Within r²SCAN, TiSiC2 in R3m is found to have a volume of 12 Å^3/atom. 2H-copper indium oxide (at 8 GPa) was studied in HSE, where its calculated E_gap equals 1.9 eV. Within DFT-LDA, rock-salt RbH in Fm-3m is found to have a G_VRH of 9.03 GPa, an E_Hill of 23.28 GPa, an elastic stiffness c11 of 34.72 GPa, an elastic stiffness c12 of 10.30 GPa and an elastic stiffness c44 of 7.36 GPa. Within GGA-PBEsol, ordered Na1.5Li1.5Sb in P-6m2 (remark: doubtful) is found to have a static dielectric constant of 17. AlB2-type yttrium diboride (-1.2% biaxial strain in the (0001) plane) was studied in GGA-PBE, where its volume equals 12 Å^3/atom. When unstrained YB2 (P6/mmm) is measured, the volume is 12.12 Å³/atom (diffraction). wurtzite carborundum (+2.25% shear strain between [0001] and [11-20]) was studied in GW (G₀W₀@PBE), where its calculated smallest valence-to-conduction band gap at the same k-point equals 4.998 eV. Measurements on unstrained SiC (3C, F-43m) find a smallest direct gap of 5.8 eV (X5v-X1c critical point transition, assigned with band calculation, reflectivity). Within GGA-PBEsol, TaSiGe2 in R-3m is found to have a Debye temperature from elastic constants of 317.3 K. Within rev-vdW-DF2, BN in P-6m2 (-1.5% biaxial strain in the (0001) plane) is found to have a strain perpendicular to the (0001) plane of -0.062 %.